{"formula": "tetragonal WGeSi", "sg": "I4mm", "case": "(100) surface plane, 9.8 Å film", "xc": "DFT-PBEsol", "surface energy [J/m²]": 2.58}
{"formula": "Cd4TeSe3", "sg": "P-43m", "xc": "PET-OMAD-S (machine-learned potential)", "volume [Å³ per atom]": 29.6}
{"formula": "cubic Al4AsP3", "sg": "P-43m", "xc": "PET-MAD-S 1.6 (machine-learned potential)", "volume [Å³ per atom]": 21.1}
{"formula": "tetragonal CdZn2S2Se", "sg": "I-4m2", "xc": "DFT-r2SCAN", "theoretical smallest direct gap [eV]": 1.819}
{"formula": "tetragonal SnCuO2", "sg": "P4mm", "case": "Cu(Sn)^0, 32-atom cell, from the pure elements", "xc": "optB88-vdW", "remark": "doubtful: it includes the strain energy of another functional's geometry", "formation energy [eV]": 1.86}
{"formula": "tetragonal TiWTaC3", "sg": "I4mm", "xc": "DFT-PBE", "lattice constant a [Å]": 3.108, "lattice constant c [Å]": 13.22}
{"formula": "triclinic In6PNAs2Sb2", "sg": "P1", "xc": "DFT-PBE", "mean distance from N to its 4 nearest neighbours [Å]": 2.261}
{"formula": "diamond cubic Si", "sg": "Fd-3m", "case": "(001) surface, 5.4 Å film, hydrogen-capped", "xc": "DFT-PBE", "theoretical smallest direct gap [eV]": 2.027, "expt.": "bulk Si (Fd-3m): smallest direct gap = 3.3 eV (298 K)"}
{"formula": "orthorhombic MnP", "sg": "Pnma", "case": "(001) surface, 8.8 Å film", "xc": "DFT (LDA)", "work function [eV]": 5.03}
{"formula": "monoclinic Sc3Al2N5", "sg": "C2/m", "case": "(100) surface plane, 6.9 Å film", "xc": "DFT-PBE", "theoretical band gap [eV]": 1.48}
{"formula": "monoclinic Ga4Al2P5As", "sg": "Cm", "case": "Sn(Ga) (site 1 of 4), 12.5% Sn", "xc": "DFT (LDA)", "theoretical widest gap near the Fermi level [eV]": 0.844, "theoretical gap between filled and empty levels [eV]": 0.000}
{"formula": "HfTiSi2O8", "sg": "I-4m2", "case": "neutral Ti-on-Si antisite (site 2 of 2), 36-atom cell", "xc": "DFT-PBE", "mean outward shift of the defect site's first shell of neighbours [Å]": 0.136, "largest shift of a host atom [Å]": 0.155}
{"formula": "tetragonal YOCl", "sg": "P4/nmm", "case": "(101) surface plane, 9.9 Å film", "xc": "HSE06@PBE", "electron affinity [eV]": 1.70}
{"formula": "hexagonal Y2ScAlO6", "sg": "P-6m2", "case": "(11-20) surface plane, 3.5 Å film", "xc": "DFT (LDA)", "ionization potential [eV]": 6.25}
{"formula": "trigonal NbWS3Te", "sg": "P3m1", "case": "V(Te)^0, under +0.8% of biaxial strain in the (0001) plane (on the ordered crystal's own axes), 24-atom cell", "xc": "DFT-PBE", "remark": "doubtful", "density of states within about 0.4 eV of the Fermi level [states/eV per atom]": 0.451}
{"formula": "rhombohedral Al6C3N2", "sg": "R-3m", "case": "V(N)^0, 33-atom cell", "xc": "PBEsol+D3(BJ)", "remark": "doubtful", "theoretical widest gap near the Fermi level [eV]": 0.455}
{"formula": "monoclinic CdGa2Se4", "sg": "C2", "xc": "DFT-r2SCAN", "lattice constant a [Å]": 8.226, "lattice constant b [Å]": 10.80, "lattice constant c [Å]": 5.817, "density [g/cm³]": 5.158, "mean distance to the nearest neighbour [Å]": 2.456, "mean distance from Ga to its 4 nearest neighbours [Å]": 2.423, "expt.": "CdGa2Se4 (defect chalcopyrite, I-4): density = 5.32 g/cm³"}
{"formula": "cubic Al3InN4", "sg": "Pm-3m", "case": "V(N)^0 (next to 6 Al), 32-atom cell", "xc": "DFT-HSE06", "remark": "doubtful", "net spin moment of the cell [μB]": 0.500, "largest spin moment on one atom [μB]": 0.019}
{"formula": "perovskite LaLuO3", "xc": "DFT-PBE", "theoretical band gap [eV]": 4.52, "expt.": "optical gap = 5.6 eV (at an unstated temperature, on a single crystal)"}
{"formula": "WMo7N8", "sg": "Pmm2", "case": "neutral N vacancy (site 4 of 4), 32-atom cell, from the pure elements", "xc": "PET-MAD-S 1.6 (machine-learned potential)", "formation energy [eV]": 1.47}
{"formula": "WC-type TaC", "sg": "P-6m2", "xc": "DFT-r2SCAN", "density of states within about 0.4 eV of the Fermi level [states/eV per atom]": 0.718, "highest zone-centre vibration of the computed cell [cm⁻¹]": 533.0}
{"formula": "monoclinic In2Al8P5As5", "sg": "Cm", "xc": "DFT-r2SCAN", "mean distance from As to its 4 nearest neighbours [Å]": 2.485}
{"formula": "trigonal PtCu5", "sg": "P-3m1", "case": "(10-10) surface plane, 9.0 Å film", "xc": "DFT-PBEsol", "density of states within about 0.2 eV of the Fermi level [states/eV per atom]": 0.393}
{"formula": "tetragonal Sr2TiNbO6", "sg": "I4/m", "case": "La(Sr), 1 in 6", "xc": "DFT-PBEsol", "substitution energy [eV]": -0.17}
{"formula": "monoclinic Mg4SeSTe2", "sg": "Pm", "xc": "DFT-PBEsol", "mean distance from Se to its 4 nearest neighbours [Å]": 2.589, "mean distance from S to its 4 nearest neighbours [Å]": 2.494}
{"formula": "w-InN", "case": "(11-20) surface plane, 10.7 Å film", "xc": "r2SCAN0", "theoretical band gap [eV]": 1.83, "expt.": "bulk InN (wurtzite, P63mc): band gap = 0.69 eV (0 K)"}
{"formula": "B1 HfN", "case": "(110) surface plane, 6.4 Å film", "xc": "DFT-PBE", "mean distance to the nearest neighbour [Å]": 2.183, "distance between the film's outermost nuclei [Å]": 4.677, "shortest distance between two atoms [Å]": 2.173}
{"formula": "tetragonal CuNiZn2", "sg": "P4/mmm", "xc": "DFT (LDA)", "volume [Å³ per atom]": 11.3}
{"formula": "monoclinic Ga2O3", "case": "(100) surface plane, 17.9 Å film", "xc": "WC", "electron affinity [eV]": 5.14, "expt.": "electron affinity = 4 eV (single crystal, (100) face, photoemission spectroscopy)"}
{"formula": "monoclinic In2Ga6P6AsSb", "sg": "Cm", "xc": "MACE-MPA-0 (machine-learned potential)", "shear modulus (Hill average) [GPa]": 34.57, "Young's modulus (Hill average) [GPa]": 88.74, "highest zone-centre vibration of the computed cell [cm⁻¹]": 351.4, "energy of mixing from In8P6AsSb and Ga8P6AsSb in the Cm structure [meV/atom]": 19.74}
{"formula": "trigonal TaWS2Se2", "sg": "P3m1", "case": "P(S) (next to 3 Ta), 1 in 8", "xc": "MACE-MPA-0 (machine-learned potential)", "remark": "doubtful: it includes the strain energy of another functional's geometry", "substitution energy [eV]": 1.59}
{"formula": "hexagonal HfZrN2", "sg": "P-6m2", "case": "(11-20) surface plane, 6.3 Å film", "xc": "optB88-vdW", "density of states within about 0.2 eV of the Fermi level [states/eV per atom]": 0.510}